GGA-PBEsol run on TlHF2 (space group R-3m), +0.5% axial strain in the [0001] direction finished: atomic volume = 19 Å3/atom
LDA run on In3Al2As2P3 (space group Imm2) finished: atomic volume = 24 Å3/atom
GGA-PBEsol run on ScHfTi2Sb2 (space group I4mm) finished: atomic volume = 20 Å3/atom
PET-OMat-S (machine-learned potential) run on LiCa2NS (space group P4/mmm) finished: atomic volume = 18 Å3/atom
r2SCAN+rVV10 run on LaTiNO2 (space group I2_12_12_1) finished: atomic volume = 12 Å3/atom
r²SCAN run on bismuth disulfide (space group C2/c) finished: atomic volume = 25 Å3/atom
PET-MAD-S 1.6 (machine-learned potential) run on La2AlZn (space group Cmmm) finished: atomic volume = 27 Å3/atom
LDA run on Ta2Nb (space group I4/mmm) finished: atomic volume = 17 Å3/atom
BEEF-vdW run on IrNi (space group Pmmn) finished: atomic volume = 13 Å3/atom
HSE run on HfPt2Ga (space group P6_3/mmc) finished: atomic volume = 17 Å3/atom
PET-OMat-S+D3(BJ) (machine-learned potential) run on In2AlGaSSe3 (space group Cm) finished: atomic volume = 26 Å3/atom
r²SCAN run on LiBa2AgSb2 (space group P-6m2) finished: atomic volume = 32 Å3/atom
PET-MAD-S 1.6+D3(BJ) (machine-learned potential) run on Sc2InGaN4 (space group Cmmm), (100) in-plane biaxial strain of +3.6% finished: atomic volume = 12 Å3/atom
PET-OMAD-S (machine-learned potential) run on In2Al2NP3 (space group Pmm2) finished: atomic volume = 20 Å3/atom
optPBE-vdW run on Sc2RuSn (space group P4/mmm) finished: atomic volume = 20 Å3/atom
LDA run on WMoSi4 (space group P4/mmm) finished: atomic volume = 13 Å3/atom
GAM run on cubic hafnium oxide finished: atomic volume = 11 Å3/atom; vs measured: volume 11.15 Å³/atom (diffraction)
HSE run on MgHfPdIn (space group F-43m) finished: atomic volume = 19 Å3/atom
GGA-PBEsol run on Rb2Na4Ag2S3O (space group Pm) (remark: doubtful: it relaxed to a cell whose proportions differ from the given one's by over 8%) finished: atomic volume = 27 Å3/atom
HSE06+D3(BJ) run on Sc2SiGeSe6 (space group R3) finished: atomic volume = 23 Å3/atom
GAM run on BaHfN2 (space group P4/nmm) finished: atomic volume = 18 Å3/atom
WC run on BaAuIn2Si (space group I4mm) finished: atomic volume = 25 Å3/atom
HISS run on SrAgO2 (space group P4/mmm) finished: atomic volume = 15 Å3/atom
r²SCAN run on Mg4ZnS4Te (space group I-4) finished: atomic volume = 24 Å3/atom